DFT results

- rhombohedral SrCaY2In4 in R-3m: DFT (r2SCAN) absorption cross section per unit volume of a small sphere in water from 400 to 700 nm 15 μm²/μm³, absorption cross section per unit volume of a small sphere in water from 700 to 1350 nm 6.6 μm²/μm³
- Ta5FeRu4 in P4/mmm: r²SCAN with spin–orbit coupling magnetic anisotropy energy density 0.83 MJ/m³, anisotropy energy E_ani 0.80 meV per magnetic atom, net spin magnetization 0.09 T
- hexagonal Co2Ta9S6 in P-62m: DFT (r2SCAN) size of the spin moment per cobalt atom with spin-orbit interaction included 0.95 Bohr magnetons
- Li2TiV3O8 in R-3m: r²SCAN+U first-neighbor distance r(Li–O) 1.96 Å, first-neighbor distance r(Ti–O) 1.97 Å, first-neighbor distance r(V–O) 1.98 Å
- tetragonal ZnGa2Sn2 in P4/mbm: DFT (r2SCAN) ε2^inter(3 eV) 7.0, ε2^inter(5 eV) 3.2
- SrTiPd6 in P4/mmm: DFT (r2SCAN) avg. Bader charge (Sr) 1.27 e, avg. Bader charge (Ti) 1.60 e, avg. Bader charge (Pd) -0.48 e
- monoclinic CsK2RuCl8 in P2/m: r²SCAN+rVV10 μ_0M_s 0.003 T, spin polarisation at the Fermi level -17 %
- hexagonal SrFeAl9 in P63/mmc: DFT (r2SCAN) unscreened plasma frequency 3.69 eV, Fermi velocity vF (rms) 5.88 ×10⁵ m/s, ρ0 × λ 22.6 ×10⁻¹⁶ Ω m², lowest plasma frequency ωp 3.48 eV, ωp,max 4.09 eV, best-axis ρλ 19.3 ×10⁻¹⁶ Ω m²
- Cs4Ce3YSe8 in R-3m: r²SCAN+rVV10 Cs 5p orbital occupancy per atom 6.0, barycentre of the filled part of the Cs 5p band referenced to the valence band edge Ev -9.49 eV, Ce 5d orbital occupancy per atom 1.7, Ce 4f orbital occupancy per atom 1.2, barycentre of the filled part of the Ce 4f band referenced to the valence band edge Ev -0.24 eV, Y 4d orbital occupancy per atom 1.7
- MgMn2Pd5 in I4/mmm: DFT (r2SCAN) Mn quadrupolar coupling constant CQ (absolute value) 7.90 MHz, frequency of the uppermost Mn NQR line 2.37 MHz
- triclinic ordered Ga0.5Al1.5O3 in P-1: hybrid DFT (HSE06) calculated Eg (direct) 5.93 eV, calculated band gap including spin-orbit coupling 5.77 eV; vs expt.: Ga0.5Al1.5O3 (alloy, R-3c): band gap 7.88 eV (film, XPS energy-loss onset)
- RhPt2Ag in R-3m: DFT (r2SCAN) μ_0M_s 0.19 T, spin polarisation at the Fermi level -5 %
- trigonal Ba2SrTe3 in P-3m1: r²SCAN+rVV10 energy offset between the first and second valence bands 0.00 eV
- Rb2PuO2Cl4 in C2/m: r²SCAN+U ΔE_hull 0.0 meV/atom, ρ_calc 3.99 g/cm3
- rhombohedral AgMn3(CO3)4 in R32: r²SCAN+U partial DOS of Ag 4d states at EF per eV and Ag atom 0.28, partial DOS of Mn 3d states at EF per eV and Mn atom 0.72, partial DOS of C 2p states at EF per eV and C atom 0.018, partial DOS of O 2p states at EF per eV and O atom 0.24
- monoclinic Ag2NiMn2S6 in C2/m: r²SCAN shifted to the HSE06 gap refractive index in the long-wavelength limit 3.63, ε∞ 13.2, refractive index at 589 nm 3.04, birefringence Δn at long wavelengths 0.837, Δn at 589 nm 1.545, direct absorption edge (α = 1 μm⁻¹) 1.16 eV
- tetragonal Rh4BeSi2 in P4/mmm: DFT (r2SCAN) unscreened plasma frequency 6.59 eV, Fermi velocity vF (rms) 8.58 ×10⁵ m/s, ρ0 × λ 10.2 ×10⁻¹⁶ Ω m², lowest plasma frequency ωp 6.46 eV, ωp,max 6.65 eV, best-axis ρλ 10.0 ×10⁻¹⁶ Ω m²
- tetragonal Sr8Sb4OF2 in I4/mmm: r²SCAN+rVV10 B/G 1.54, speed of sound (longitudinal) 4.26 km/s, transverse wave speed cT 2.51 km/s, average elastic wave velocity vm 2.78 km/s, Debye temperature TD 271 K, minimum phonon thermal conductivity 0.55 W/m-K
- orthorhombic Ti6MoRu5 in Immm: DFT (r2SCAN) partial DOS of Ti 3d states at EF per eV and Ti atom 0.29, partial DOS of Mo 4d states at EF per eV and Mo atom 0.81, partial DOS of Ru 4d states at EF per eV and Ru atom 0.27
- Hg2Ta2O7 pyrochlore: hybrid DFT (HSE06) calculated Eg (direct) 2.68 eV, calculated band gap including spin-orbit coupling 1.99 eV, calculated direct gap Eg,dir with spin-orbit coupling included 2.57 eV; vs expt.: band gap 1.8 eV (n-type electrode)
- orthorhombic Y3Mg4Ni4 in Immm: DFT (r2SCAN) spectral width of the indefinite-permittivity range 0.00 eV, mean imaginary dielectric constant ε₂ due to interband transitions at wavelengths of 800 to 2500 nm 48
- monoclinic Nb2V4C3P3 in C2/c: DFT (r2SCAN) volume per atom 12 Å3/atom
- orthorhombic La3Au8Sn3 in Immm: DFT (r2SCAN) La 5d orbital occupancy per atom 2.1, La 5d-band center vs. EF (occupied states) -2.79 eV, La 4f orbital occupancy per atom 0.2, La 4f-band center vs. EF (occupied states) -2.00 eV, Au 5d orbital occupancy per atom 9.6, Au 5d-band center vs. EF (occupied states) -4.68 eV
- monoclinic Li4(OH)3Cl in P21/m: DFT (r2SCAN) Vzz(Cl) 1.18 ×10²¹ V/m², EFG asymmetry parameter η at the Cl site 0.15, Cl quadrupolar coupling constant CQ (absolute value) 2.34 MHz, frequency of the uppermost Cl NQR line 1.17 MHz